* PbCdSeTe [R3m], under uniaxial strain of +1.6% in the [0001] direction, other dimensions fixed: GGA-PBEsol (remark: without LO-TO splitting) top zone-centre optical mode 128 1/cm
* B2NAs [P-6m2]: GFN1-xTB (tight binding) (remark: doubtful: it relaxed to a cell whose proportions differ from the given one's by over 8%; without LO-TO splitting) top zone-centre optical mode 1297 1/cm
* LuTaN2F2 [P-4m2]: GGA-PBE (remark: without LO-TO splitting) top zone-centre optical mode 596 1/cm
* TaNbRu2 [P4/mmm]: PET-OMat-S (machine-learned potential) (remark: without LO-TO splitting) top zone-centre optical mode 195 1/cm
* FeCoTi4O8 [F-43m]: PET-OMat-S (machine-learned potential) (remark: without LO-TO splitting) top zone-centre optical mode 587 1/cm
* wurtzite AlN [P63mc], +2.4% uniaxial strain along [0001], other dimensions held: GGA-PBEsol (remark: without LO-TO splitting) top zone-centre optical mode 692 1/cm; vs experiment: AlN (F-43m): highest zone-centre phonon = 646 cm⁻¹ (film, infrared spectroscopic ellipsometry)
* TiAl2NbCo8 [R3m]: MACE-MPA-0 (machine-learned potential) (remark: without LO-TO splitting) top zone-centre optical mode 355 1/cm
* ordered Hf0.5Zr0.5O2 [P2_1/m]: r²SCAN (remark: without LO-TO splitting) top zone-centre optical mode 957 1/cm
* Ge2Ga2Te5 [P-3m1]: PET-OMat-S (machine-learned potential) (remark: without LO-TO splitting) top zone-centre optical mode 173 1/cm
* Ba2HfZrO6 [P4/mmm], at 1.5 GPa: GGA-PBEsol (remark: without LO-TO splitting) top zone-centre optical mode 745 1/cm
* Ca3BiPO7 [I4mm]: MACE-MPA-0 (machine-learned potential) (remark: without LO-TO splitting) top zone-centre optical mode 842 1/cm
* Pt2ZnAg [P4/mmm], biaxially strained by -3% in the (001) plane, cell otherwise fixed: MACE-MPA-0 (machine-learned potential) (remark: without LO-TO splitting) top zone-centre optical mode 213 1/cm
* WMoRh3Al7 [P312]: MACE-MPA-0 (machine-learned potential) (remark: without LO-TO splitting) top zone-centre optical mode 295 1/cm
* YScN2 [P4/mmm]: PET-MAD-S 1.6 (machine-learned potential) (remark: without LO-TO splitting) top zone-centre optical mode 514 1/cm
* rock salt ytterbium monoxide: r²SCAN (remark: without LO-TO splitting) top zone-centre optical mode 290 1/cm
* AlNbO4 (aluminum niobate) [Cmmm], (001) plane strained biaxially by +1%: GGA-PBE (remark: without LO-TO splitting) top zone-centre optical mode 778 1/cm
* B3AlIn2N6 [P31m]: GGA-PBEsol (remark: without LO-TO splitting) top zone-centre optical mode 1093 1/cm
* Co4Ni4Ge3Si5 [Pm]: MACE-MPA-0 (machine-learned potential) (remark: without LO-TO splitting) top zone-centre optical mode 367 1/cm
* PbGeSi4N8 [I-4]: PET-OMat-S (machine-learned potential) (remark: without LO-TO splitting) top zone-centre optical mode 955 1/cm
* ordered Mg2Si0.5Ge0.5 [P4/mmm], [100] axis strained uniaxially by -1.5%: PET-MAD-S 1.6+D3(BJ) (machine-learned potential) (remark: without LO-TO splitting) top zone-centre optical mode 346 1/cm
* GdFeGa2 [Cmmm]: PET-OMat-S (machine-learned potential) (remark: without LO-TO splitting) top zone-centre optical mode 293 1/cm
* ZrNbN2 [P4/mmm]: GGA-PBEsol (remark: without LO-TO splitting) top zone-centre optical mode 535 1/cm
* wurtzite GaP [P63mc]: GGA-PBEsol (remark: without LO-TO splitting) top zone-centre optical mode 366 1/cm; vs experiment: GaP (F-43m): highest zone-centre phonon = 364.8 cm⁻¹ (far-infrared ellipsometry)
* ordered Ga0.75Al0.25N [P3m1]: MACE-MPA-0 (machine-learned potential) (remark: without LO-TO splitting) top zone-centre optical mode 744 1/cm